Calculated properties

| Crystal | Symmetry | Functional | Band gap by QSGW with the vertex [eV] | Least direct gap by QSGW with the vertex [eV] | experiment |
|---|---|---|---|---|---|
| LiLa3HfTiO9 | P1 | QSGW with the vertex | 6.53 | 6.57 | - |
| MgZnScAlS5 | P3m1 | QSGW with the vertex | 1.77 | 2.69 | - |
| mercury beryllium sulfide (HgBeS2) | I-42d | QSGW with the vertex | 2.96 | 2.96 | - |
| bismuth oxide (BiO2) | C2/c | QSGW with the vertex | 2.73 | 2.94 | optical gap 2.0 eV (monoclinic, powder, UV-Vis diffuse reflectance), band gap 2.0 eV (powder) |
| thallium magnesium tin telluride (Tl2MgSnTe4) | I-42m | QSGW with the vertex | 1.32 | 1.36 | - |
| S | C2 | QSGW with the vertex | 4.20 | 4.24 | S (orthorhombic, Fddd): band gap 2.6 eV |
| SrZr(BO3)2 | R-3c | QSGW with the vertex | 8.79 | 8.79 | - |
| gallium selenide (GaSe) | Pnnm | QSGW with the vertex | 1.91 | 2.43 | GaSe (phase not stated): band gap 2.05 eV (298 K), smallest direct gap 2.0 eV (single crystal, 298 K, E0 reflection peak at zone centre, same for both polarizations) |
| tetragonal TlInTe2 | I4/mcm | QSGW with the vertex | 1.21 | 1.42 | band gap 0.86 eV (indirect) |
| Bi2O3 | P-421c | QSGW with the vertex | 3.55 | 3.55 | band gap 2.58 eV (β, tetragonal) |